Simulation summary

Within G0W0@HSE06, with spin-orbit coupling where it matters, at 300 K, Cu5InSi2Se8 (space group P1) (start: HSE06, carriers: electrons) is found to have a m*_DOS (electrons, G0W0) of 0.15 m0.

Within HSE06, GdGaAl22Ge6O48 (space group P1) is found to have a calculated energy band gap of 5.3 eV.

Within RPBE, the (0001) surface of CoPd2Pt2 (space group R-3m) (remark: on the Pd side of (0001), next to Pd) is found to have an Ea(O2(g) dissociative adsorption, RPBE) of 0.54 eV, a dissociation barrier of adsorbed O2 (RPBE) of 0.83 eV, a transition-state energy ETS for dissociative adsorption of O2 with the RPBE functional of 0.54 eV and an E_ads(dissociated O2, adjacent fragments, RPBE) of -1.22 eV.

Within r²SCAN, CrRh2Ir4(0001) surface (space group P-31m) (slab: large) is found to have an energy of hydrogen adsorption with the regularized-restored SCAN (r²SCAN) functional of -0.56 eV, an energy of oxygen adsorption with the regularized-restored SCAN (r²SCAN) functional of 0.24 eV and an E_ads(H) − E_ads(O) (r2SCAN) of -0.80 eV.

Within r2SCAN+rVV10, RbH3C4O4Cl4(001) surface (space group P-1) is found to have an electron affinity χ from a semilocal functional of 2.77 eV and an ionisation potential from a semi-local functional of 7.29 eV.

SrCaBN2Cl (space group Pnma) was studied in an estimate of Ce³⁺'s light (PBEsol ΔSCF and a learned potential's force constants, scaled to measurement), where its predicted energy of the 5d–4f luminescence of Ce³⁺ equals 2.46 eV.

Within r²SCAN, Mg2PtGa(331) surface (space group F-43m) is found to have a γ_surf of 0.7 J/m^2.

SrPr2Sc2O7(100) surface (space group Cmc2_1) (against: Si) was studied in band alignment in G0W0 (on r2SCAN's bands) (remark: from the mean of two faces 0.5 eV apart; about 0.4 eV more on a face of like energy; 4f levels left out), where its electron barrier height Φe from silicon at the most stable surface calculated with G0W0 equals 4.97 eV.

Within an estimate of Ce³⁺'s light (PBEsol ΔSCF and a learned potential's force constants, scaled to measurement), CaAl2O4 (space group P2_1/m) is found to have a predicted energy of the 5d–4f luminescence of Ce³⁺ of 3.24 eV.

Within r²SCAN, TiSi (space group P2_13) is found to have a magnetic moment of 0.0 Bohr magnetons per atom.

Within r²SCAN, Co2Ni7Si3 (space group P4/mmm) is found to have a V/N of 10 Å³ per atom.

The (001) surface of Er5Pd2Cu2 (space group I4/mmm) was studied in r²SCAN, where its γ_surf equals 0.9 J/m^2.

Zr2Fe3Pd(02-21) surface (space group R-3m) was studied in r²SCAN, where its vacuum work function equals 3.9 eV.

As2TeSe2(201) surface (space group C2/m) was studied in r2SCAN+rVV10, where its γ_surf equals 0.2 J/m^2.

Measurements on GeSe2 (phase not stated) find a formation enthalpy of -93.2 kJ/mol (single crystal, 298.15 K, mean of two discrepant calorimetric methods, uncertainty 12 kJ/mol, fluorine combustion). GeSe2 (space group P-3m1) was studied in r2SCAN+D4, where its formation energy equals -0.2 eV/atom.

Within HSE06, Zr2CuAs (space group P2_1/m) is found to have a calculated energy band gap of 0.0 eV.